Calculated properties

With r2SCAN+rVV10, we obtain for Cs2AgGaCl6 (space group Fm-3m) a Cs 5p PDOS per atom integrated over occupied states of 6.0, an occupied Cs 5p band center relative to the valence band maximum of -6.47 eV, an Ag 4d PDOS per atom integrated over occupied states of 9.9, an occupied Ag 4d band center relative to the valence band maximum of -1.88 eV, a Ga 4s PDOS per atom integrated over occupied states of 0.9 and an occupied Ga 4s band center relative to the valence band maximum of -7.74 eV. With r2SCAN+rVV10, we obtain for C24H38Si2 (space group P-1) a Pugh ratio (K/G) of 1.87, a vl of 3.91 km s⁻¹, a shear wave velocity of 2.19 km s⁻¹, a Debye velocity of 2.43 km s⁻¹, a Debye temperature (ΘD) of 357 K and a κph,min of 1.1 W/m·K. With r2SCAN+rVV10, we obtain for Tl2Hg2PdCl8 (space group C2/m) a Tl 6s PDOS per atom integrated over occupied states of 2.0, an occupied Tl 6s band center relative to the valence band maximum of -3.22 eV, a Tl 6p PDOS per atom integrated over occupied states of 0.8, a Hg 5d PDOS per atom integrated over occupied states of 9.9, an occupied Hg 5d band center relative to the valence band maximum of -6.28 eV and a Pd 4d PDOS per atom integrated over occupied states of 8.8. With r²SCAN, we obtain for Y2FeSn4 (space group Amm2) an Y 4d PDOS per atom integrated over occupied states of 2.2, a centre of gravity of the occupied Y 4d states with respect to the Fermi energy of -2.26 eV, a Fe 3d PDOS per atom integrated over occupied states of 6.9, a centre of gravity of the occupied Fe 3d states with respect to the Fermi energy of -2.51 eV, a Sn 5s PDOS per atom integrated over occupied states of 1.4 and a centre of gravity of the occupied Sn 5s states with respect to the Fermi energy of -7.66 eV. Calculations on La4IrPt2 (space group C2/m) with r²SCAN yield a mean atoms-in-molecules (AIM) basin volume for La of 27.2 Å³, a mean atoms-in-molecules (AIM) basin volume for Ir of 34.0 Å³ and a mean atoms-in-molecules (AIM) basin volume for Pt of 33.4 Å³. With r2SCAN+rVV10, we obtain for CsIrGe (space group P4/nmm) a saturation magnetic polarisation Js of 0.012 T and a P(EF) of 34 %. Calculations on Mg4Zr (space group I4/mmm) with r²SCAN yield an elastic modulus c11 of 95.1 GPa, an elastic modulus c12 of 20.5 GPa, an elastic modulus c13 of 39.2 GPa, an elastic modulus c33 of 62.6 GPa, an elastic modulus c44 of 61.1 GPa and an elastic modulus c66 of 20.1 GPa. Calculations on Li2CoCrO4 (space group P2/m) with r2SCAN+U shifted to the HSE06 gap yield a long-wavelength index of refraction of 2.12, an optical dielectric constant of 4.49, a refractive index at 589 nm of 2.19, a birefringence Δn at long wavelengths of 0.181, a birefringence Δn at 589 nm of 0.209 and an Abbe coefficient of 22. With r2SCAN+rVV10, we obtain for Sr2CaGeN (space group P4/mmm) a reflectivity for light of wavelength 450 nm of 26 %, a reflectivity for light of wavelength 550 nm of 20 %, a reflectivity for light of wavelength 633 nm of 26 % and a reflectivity for light of wavelength 650 nm of 26 %. Calculations on MoCr2Pt9 (space group P4/mmm) with r²SCAN yield a Mo 4d PDOS at EF (states/eV/Mo atom) of 1.16, a Cr 3d PDOS at EF (states/eV/Cr atom) of 1.41 and a Pt 5d PDOS at EF (states/eV/Pt atom) of 0.87. With r²SCAN, we obtain for CuNiS2 (space group P-4m2) a formation energy from the elements of -0.36 eV atom⁻¹. Calculations on K5AuAs2 (space group P63/mmc) with r2SCAN+rVV10 yield a mean atomic volume of 33.5 Å³/atom. When it is measured, the volume is 34.15 Å³/atom (diffraction). With r²SCAN, we obtain for LiCa2ReN4 (space group P21/m) an elastic modulus c44 of 45.5 GPa, an elastic modulus c55 of 66.9 GPa, an elastic modulus c66 of 7.6 GPa, an elastic modulus c15 of 0.6 GPa, an elastic modulus c25 of -3.5 GPa and an elastic modulus c35 of -9.2 GPa. Calculations on RhIrPt6 (space group P4/mmm) with r²SCAN yield a CIE L* of 90, an a* (CIELAB colour) of 0.00, a CIE b* of 2 and a C*ab of 2. Calculations on Cu2AuSn4 (space group R-3m) with r²SCAN yield a first-neighbor distance r(Cu–Au) of 2.66 Å and a first-neighbor distance r(Cu–Sn) of 2.68 Å. With HSE06, we obtain for C11H10BrF3N2O3S (space group P-1) a calculated Eg^dir of 5.07 eV and a calculated band gap including spin-orbit coupling of 5.04 eV.